First-principles data

HfNiSi (space group F-43m); PBEsol; hole effective mass (harmonic mean over directions) 0.710 mₑ; Hill shear modulus 94.09 GPa; Hill Young's modulus EH 237.8 GPa; C44 93.66 GPa; isotropic aggregate VS 3.173 km s⁻¹
ordered Sc0.25Al0.75N (space group Cm), (100) plane strained biaxially by +2%; r²SCAN; hole effective mass (harmonic mean over directions) 2.259 mₑ; energy relative to the unstrained structure 8.966 meV per atom; direction-averaged in-plane stress σip (positive for tension) 6.256 GPa
ordered Hf0.5Zr0.25Ti0.25N (space group Cm); PBE (remark: doubtful: it includes the strain energy of another functional's geometry); heat of formation -1.68 eV per atom
cubic AlLaO3 (space group Pm-3m); GW (G₀W₀@PBE); calculated lowest direct band-gap energy E_dir 4.973 eV [experiment: AlLaO3 (perovskite, R-3c): band gap 5.6 eV]
CuAu3Pd (space group P3m1); r²SCAN; mass per unit volume 13.90 g cm⁻³; average nearest-neighbour interatomic distance 2.618 Å; a 4.414 Å; c-axis lattice parameter 5.387 Å; Cu-site bond length averaged over the 8 nearest neighbours 2.843 Å
SnZrS4, sheet; PBEsol; a 3.627 Å; cell parameter along the b axis 6.369 Å; average nearest-neighbour interatomic distance 2.545 Å; thickness between the outermost atoms 2.930 Å
GaN, +3.6% biaxial (0001) strain at constant perpendicular cell length; r²SCAN; energy relative to the unstrained structure 40.77 meV per atom; direction-averaged in-plane stress σip (positive for tension) 14.81 GPa
Ru2WNbO8 (space group P2/m); PET-OMat-S (machine-learned potential) (remark: doubtful: it relaxed to a cell whose proportions differ from the given one's by over 8%); Hill shear modulus 83.30 GPa; Hill Young's modulus EH 221.6 GPa
TiSiC2 (space group P3m1), (0001) plane strained biaxially by -1.5%; r²SCAN (remark: doubtful); electron band mass 0.96 mₑ
ordered In0.5Ga0.5As (space group Pmn21), using the InGaP2 cell parameters; LAK; hole effective mass (harmonic mean over directions) 0.188 mₑ
Ge2CO6 (space group C222), using the Si2CO6 cell parameters; PBE (remark: doubtful); hole effective mass (harmonic mean over directions) 3.011 mₑ
GaAlP2 (space group P-4m2), -1.2% biaxial strain in the (110) plane; PBEsol; energy relative to the unstrained structure 2.570 meV per atom; direction-averaged in-plane stress σip (positive for tension) -1.656 GPa
Ir3LaGe2 (space group P6/mmm), uniaxial strain ∥ [1-100]: -1.5%; PBEsol; electronic density of states near the Fermi level (within about 0.2 eV) 0.360 states/eV per atom; energy relative to the unstrained structure 3.597 meV per atom; uniaxial tensile stress (negative in compression) -4.360 GPa
Cu2Zn (space group I4/mmm), (001) plane strained biaxially by +2%; revPBE; volume per atom 13.1 A^3/atom
beta-tin Ge; PBE; volume per atom 19.2 A^3/atom [experiment: Ge (Fd-3m): volume 22.63 Å³/atom (diffraction)]
ordered NiPtGe0.5Si1.5 (space group Pm); WC; electronic density of states near the Fermi level (within about 0.2 eV) 0.256 states/eV per atom